[B3PW91] ordered GeS0.25Se0.5Te0.25 in Pm, #6, -1.5% strain applied along the [010] axis: calculated smallest direct gap = 1.688 eV
[r2SCAN] rock-salt rubidium iodide, under an applied pressure of 1.5 GPa: hole mass (harmonic mean over directions) = 1.030 m_e, melting point = 1069 K; vs experiment: RbI (Fm-3m) at ambient pressure: melting point 642 °C (phase diagram study)
[PET-MAD-S 1.6 (machine-learned potential)] TiSi4C4Sn in P3m1: volume = 13.2 Å³ per atom
[PBE] CsFeS2 in Immm, +3% biaxial strain in the (001) plane: longest distance from Fe to its first shell of neighbours = 2.237 Å, strain normal to the (001) plane = -2.220 %
[PBE] fluorite-type SnO2 in Fm-3m: formation energy = -1.32 eV per atom; vs experiment: SnO2 (rutile, P42/mnm): formation enthalpy -138.8 kcal/mol, or -2.006 eV/atom
[HSE06@PBE] olivine-type Mg2SnS4, -1.2% strain applied along the [010] axis: calculated smallest direct gap = 3.084 eV; vs experiment: unstrained Mg2SnS4 (orthorhombic, Pnma): band gap 2.05 eV (approximate)
[PBE+D3(BJ)] wurtzite magnesium oxide in P6_3mc, #186: volume = 12.2 Å³ per atom; vs experiment: MgO (Fm-3m): volume 9.34 Å³/atom (diffraction)
[HSE06@PBE] ordered Ge1.5Si1.5N4 in P-6, #174, -1.5% (0001) biaxial strain: calculated band gap = 4.78 eV